{"compound": "CaCu5-type LaCo5", "method": "PBEsol", "volume [Å^3/atom]": 13.8, "lab value": "volume 14.96 Å³/atom (diffraction)"}
{"compound": "Zr6CoAlSb", "space_group": "P-6, no. 174", "method": "PBEsol", "volume [Å^3/atom]": 20.1}
{"compound": "Re3P2S3", "space_group": "P-62m", "method": "PET-OMAD-S (machine-learned potential)", "volume [Å^3/atom]": 14.6}
{"compound": "zinc-blende GaN", "method": "PET-OMat-S+D3(BJ) (machine-learned potential)", "volume [Å^3/atom]": 11.5, "lab value": "GaN (P63mc): volume 11.52 Å³/atom (diffraction)"}
{"compound": "Cs2Ni3P2I2", "space_group": "Fmm2", "method": "LDA", "volume [Å^3/atom]": 26.0}
{"compound": "LiPbN", "space_group": "P42/mmc", "system": "at 1.5 GPa", "method": "PET-MAD-S 1.6 (machine-learned potential)", "volume [Å^3/atom]": 16.5}
{"compound": "ordered Ta1.5Nb0.5O5", "space_group": "Pmm2, no. 25", "system": "+2% biaxial strain in the (100) plane", "method": "PBEsol", "volume [Å^3/atom]": 12.8}
{"compound": "3R-AgInO2", "method": "PBEsol", "volume [Å^3/atom]": 14.7, "lab value": "volume 14.63 Å³/atom (diffraction)"}
{"compound": "Ba2ZrSnO6", "space_group": "Fm-3m, no. 225", "method": "rigid-ion Morse (force field)", "volume [Å^3/atom]": 14.4}
{"compound": "FeVAs2", "space_group": "Pmn21, no. 31", "method": "PBEsol", "volume [Å^3/atom]": 14.2}
{"compound": "Sn5Ge", "space_group": "Cm, no. 8", "system": "+2.4% biaxial strain in the (010) plane", "method": "GFN1-xTB (tight binding)", "volume [Å^3/atom]": 32.6}
{"compound": "AuBiSe2", "space_group": "P3m1, no. 156", "system": "at 2 GPa", "method": "PET-OMat-S (machine-learned potential)", "volume [Å^3/atom]": 29.7}
{"compound": "Mg6CdO7", "space_group": "R-3m, no. 166", "method": "PBEsol", "volume [Å^3/atom]": 9.9}
{"compound": "Sr2ZrTiO6", "space_group": "P4/mmm, no. 123", "method": "PBE", "volume [Å^3/atom]": 13.3}
{"compound": "Ta3NbC3Si", "space_group": "Immm, no. 71", "method": "PBE", "volume [Å^3/atom]": 12.7}
{"compound": "La2Pd4Ga3Al3", "space_group": "P6/mmm, no. 191", "system": "-1% biaxial strain in the (10-10) plane", "method": "PBE", "volume [Å^3/atom]": 18.7}
{"compound": "NbWS3Se", "space_group": "P3m1, no. 156", "method": "GFN1-xTB (tight binding)", "remark": "doubtful: it relaxed to a cell whose proportions differ from the given one's by over 8%", "volume [Å^3/atom]": 17.0}
{"compound": "HfZrSi2O8", "space_group": "I-4m2, no. 119", "system": "at 3 GPa", "method": "PBEsol", "volume [Å^3/atom]": 10.7}
{"compound": "Sc2Os3Co2C4", "space_group": "Pbam, no. 55", "method": "PBE", "volume [Å^3/atom]": 12.1}
{"compound": "TaSiC2", "space_group": "Pm, no. 6", "method": "PBE", "volume [Å^3/atom]": 12.4}
{"compound": "TaSbSe5", "space_group": "I4mm, no. 107", "method": "PBEsol", "volume [Å^3/atom]": 44.7}
{"compound": "MgCd2PAs", "space_group": "P3m1", "method": "SCAN", "volume [Å^3/atom]": 21.2}
{"compound": "HfTaC2", "space_group": "R-3m, no. 166", "system": "-1.5% biaxial strain in the (0001) plane", "method": "MACE-MPA-0 (machine-learned potential)", "volume [Å^3/atom]": 11.5}
{"compound": "HfSiO4", "space_group": "Cmmm", "method": "LDA", "volume [Å^3/atom]": 10.0, "lab value": "HfSiO4 (I41/amd): volume 10.73 Å³/atom (diffraction)"}
{"compound": "NaSbO2", "space_group": "P4mm, no. 99", "system": "+2% biaxial strain in the (110) plane", "method": "PBEsol", "remark": "doubtful", "volume [Å^3/atom]": 15.4}
{"compound": "Zn3S2Te", "space_group": "I-4m2, no. 119", "system": "-1.5% biaxial strain in the (001) plane", "method": "r2SCAN", "volume [Å^3/atom]": 22.1}
{"compound": "CdZnSeTe", "space_group": "P3m1", "method": "MACE-MPA-0+D3(BJ) (machine-learned potential)", "volume [Å^3/atom]": 28.7}
{"compound": "3R-MoSe2", "space_group": "R3m", "system": "-1% biaxial strain in the (0001) plane", "method": "PBE+D3(BJ)", "volume [Å^3/atom]": 19.4}
{"compound": "TaVCN", "space_group": "Pmm2, no. 25", "method": "PBE", "volume [Å^3/atom]": 10.2}
{"compound": "Ba2Fe2OS2F2", "space_group": "I4/mmm", "method": "PBEsol", "volume [Å^3/atom]": 17.4, "lab value": "volume 18.03 Å³/atom (diffraction)"}
{"compound": "GeSiN2O", "space_group": "Cm, no. 8", "method": "SevenNet-0 (machine-learned potential)", "volume [Å^3/atom]": 13.1}
{"compound": "ZnSiO3", "space_group": "C2/m, no. 12", "method": "MACE-MPA-0 (machine-learned potential)", "volume [Å^3/atom]": 9.7, "lab value": "ZnSiO3 (C2/c): volume 11.05 Å³/atom (diffraction)"}